Computed values

Q: What does HSE06 hybrid DFT give for aluminum antimonide (AlSb) ((001) in-plane biaxial strain of -1.2%)?
A: The calculated Eg (direct) is 2.334 eV, the strain energy Es is 2.490 meV/atom and the mean in-plane stress σ∥ (positive = tensile) is -1.125 GPa.
As measured, unstrained AlSb (F-43m) has a smallest direct gap of 2.22 eV (300 K).

Task: estimate the PET-OMat-S (machine-learned potential) result for Mg2Sc2Pt4B (magnesium scandium platinum boride) (I4/mmm).
Answer: lowest zone-centre optic mode frequency (negative when imaginary) -37.79 cm⁻¹

Q: What does HSE06 hybrid DFT give for Ca2Au2PSb (P3m1) (at 4 GPa)?
A: The lowest zone-centre optic mode frequency (negative when imaginary) is 57.63 cm⁻¹.

Task: estimate the MS2 result for Ba2CuAgGe6 (barium copper silver germanide) (Amm2).
Answer: D(E) averaged from about 0.4 eV below to about 0.4 eV above EF 0.270 states/eV per atom

Task: estimate the BEEF-vdW result for CuPt-ordered InAlP2 (R3m) (at 3 GPa).
Answer: calculated bandgap 1.5 eV
Measurements on Al0.5In0.5P (alloy, F-43m) find a smallest direct gap of 2.69 eV (film, 5 K).

Task: estimate the LDA+U result for YAgO2 (P63/mmc).
Answer: static k value 10

Task: estimate the DFT-LDA result for SiCl3 (R-3) (at 4 GPa).
Answer: average volume per atom 21 Å³/atom

Task: estimate the evGW0@r2SCAN result for HfSnS4 (P3m1) (-0.75% biaxial strain in the (0001) plane).
Answer: calculated Eg (direct) 2.906 eV

Q: What does DFT (PBEsol) give for Ti2ZnGa intermetallic (I4/mmm)?
A: The lowest zone-centre optic mode frequency (negative when imaginary) is 172.1 cm⁻¹, the phonon-limited basal-plane resistivity at 300 K is 19.09 micro-ohm cm, the c-axis ρe-ph at 300 K is 51.22 micro-ohm cm, the electron-phonon mass enhancement parameter λ is 0.336 and the 300 K electron mean free path is 4.667 nm.

Task: estimate the HISS result for Mo2Pb3Sb (molybdenum lead antimonide) (Fmm2).
Answer: calculated bandgap 0.0 eV

Q: What does v2-sregTM give for VRuIrGa intermetallic (F-43m) (at 4.5 GPa)?
A: The D(E) averaged from about 0.2 eV below to about 0.2 eV above EF is 0.717 states/eV per atom, the mean magnitude of the group velocity on the Fermi surface is 1.704 10⁵ m/s, the spin polarization around the Fermi energy is 94.30 % and the max. atomic spin moment ms is 0.948 μB.

Q: What does DFT (PBEsol) give for Cs2ThBr2I4 (C2/m)?
A: The average electron effective mass is 1.37 m_e.